Task: estimate the DFT (PBEsol) result for rhombohedral silver aluminum selenide (AgAlSe2) (space group R-3m, no. 166).
Answer: frequency of the lowest Γ-point optical mode (negative values denote imaginary frequencies) 50.36 cm^-1

Task: estimate the r2SCAN+SOC result for trigonal intermetallic BaLuPd2Ga2 (space group P-3m1, no. 164).
Answer: electronic DOS in a window of about ±0.2 eV centered on the Fermi energy 0.685 states/eV per atom

Q: What does hybrid DFT (HSE06) give for cubic aluminum vanadate (AlVO4) (space group F-43m, no. 216)?
A: The atomic volume is 20.8 Å^3/atom.

Task: estimate the DFT (PBEsol) result for Cu2GaTlS4 (space group I-42m).
Answer: computed band gap 0.00 eV

Q: What does MACE-MPA-0 (machine-learned potential) give for monoclinic strontium ruthenium cadmium oxide (Sr2RuCdO6) (space group C2/m, no. 12) (remark: without LO-TO splitting)?
A: The highest-frequency Γ mode without LO–TO splitting is 681 cm^-1.

Task: estimate the rev-vdW-DF2 result for trigonal Zr3SnSTe7 (space group P3m1, no. 156).
Answer: E_form -0.87 eV/atom

Task: estimate the BEEF-vdW result for hexagonal zirconium carbide (ZrC2) (space group P6/mmm, no. 191) (at the lattice parameters of ZrB2).
Answer: electronic DOS in a window of about ±0.2 eV centered on the Fermi energy 0.332 states/eV per atom and ⟨vF⟩ 7.906 10⁵ m/s

Task: estimate the DFT (r2SCAN) result for hexagonal lanthanum lithium oxide (LaLiO2) (space group P6_3/mmc, no. 194).
Answer: static dielectric constant 14.3

Task: estimate the DFT (r2SCAN) result for tetragonal Hf4CN2 (space group I-4m2, no. 119).
Answer: atomic volume 13.6 Å^3/atom

Task: estimate the MS-B86bl result for monoclinic tungsten diarsenide (WAs2) (space group C2/m, no. 12) (biaxial ε∥ = -1%, (001) plane).
Answer: electronic DOS in a window of about ±0.2 eV centered on the Fermi energy 0.351 states/eV per atom, strain energy 3.438 meV/atom and average in-plane normal stress (+ tensile, − compressive) -3.273 GPa

Task: estimate the DFT (r2SCAN) result for tetragonal CuBS2 (space group I-42d, no. 122).
Answer: atomic volume 14.0 Å^3/atom

Q: What does PBEsol+DMFT give for Fe2CoSi (space group F-43m) (on the lattice of Fe2CoGe)?
A: The computed band gap is 0.00 eV.

Measurements on Si0.5Ge0.5 (diamond-type random alloy, Fd-3m) find a highest zone-centre phonon of 490 cm⁻¹ (film, 300 K, Raman scattering).
Q: What does DFT (PBEsol) give for hexagonal ordered Si0.5Ge0.5 (space group P6_3mc, no. 186) (remark: without LO-TO splitting)?
A: The highest-frequency Γ mode without LO–TO splitting is 408 cm^-1.

Q: What does DFT (r2SCAN) give for cubic intermetallic ZrNi4Zn (space group F-43m, no. 216)?
A: The atomic volume is 12.6 Å^3/atom.

Q: What does rVV10 give for monoclinic SbS2 (space group C2/m, no. 12) (biaxial ε∥ = -0.5%, (001) plane) (remark: without LO-TO splitting)?
A: The highest-frequency Γ mode without LO–TO splitting is 442 cm^-1.

Q: What does hybrid DFT (HSE06) give for cubic RhPSe (space group P2_13, no. 198)?
A: The computed minimum vertical band gap is 2.187 eV.